Q: What does r2SCAN give for MgTi5Ga3 [P63/mcm, #193] (remark: the magnetic order is undecided)?
A: The net spin moment is 0.00 μ_B/atom.

Task: estimate the r2SCAN result for Ti3Nb2B6 [Cmmm, #65].
Answer: net spin moment 0.00 μ_B/atom

Q: What does r2SCAN give for hexagonal terbium(III) hydroxide [P63/m, #176] (remark: 4f moments left out)?
A: The net spin moment is 0.00 μ_B/atom.
In the lab, Tb(OH)3 (P63/m) shows a saturation moment per atom of 1.286 μB (single crystal, along c, saturation magnetization in fields up to 14 kG).

Q: What does r2SCAN give for In3O4 [Fd-3m]?
A: The net spin moment is 0.00 μ_B/atom.

Task: estimate the r2SCAN result for SrPd6HgBi4 [P-1, #2].
Answer: net spin moment 0.00 μ_B/atom

Task: estimate the r2SCAN result for Li2La2Co15 [R-3m, #166].
Answer: net spin moment 1.29 μ_B/atom

Q: What does HSE06 give for Cr2TiO5 [Cmcm]?
A: The net spin moment is 0.00 μ_B/atom.

Q: What does r²SCANh give for nickel monoxide (NiO) [Fm-3m, #225]?
A: The net spin moment is 0.00 μ_B/atom.